According to PET-OMAD-S (machine-learned potential), Cu₂GeHgS₃Se (space group #8) has a volume of 20 Å³ per atom.
At the rev-vdW-DF2 level, 1T-palladium disulfide shows a volume of 17 Å³ per atom. In experiments on PdS2 (Pbca), the volume is 18.99 Å³/atom (diffraction).
According to rev-vdW-DF2, NbWSe5 (space group P21/m) has a volume of 22 Å³ per atom.
According to HSE06 hybrid DFT, Co₂Nb (space group #194) (remark: doubtful) has a volume of 14 Å³ per atom. Measurements on Co2Nb (Fd-3m) find a volume of 12.95 Å³/atom (diffraction).
At the GGA-PBEsol level, Ga₅N₃O₃ (space group #25) shows a volume of 12 Å³ per atom.
At the PET-OMat-S (machine-learned potential) level, HfP₂Pt₂ (space group #164) shows a volume of 17 Å³ per atom.
At the r2SCAN meta-GGA level, CrFe2Cu (space group I4/mmm) (remark: doubtful) shows a volume of 12 Å³ per atom.
At the GGA-PBEsol level, Al₄CuIr₂ (space group #166) (biaxial ε∥ = +0.5%, (0001) plane) shows a volume of 15 Å³ per atom.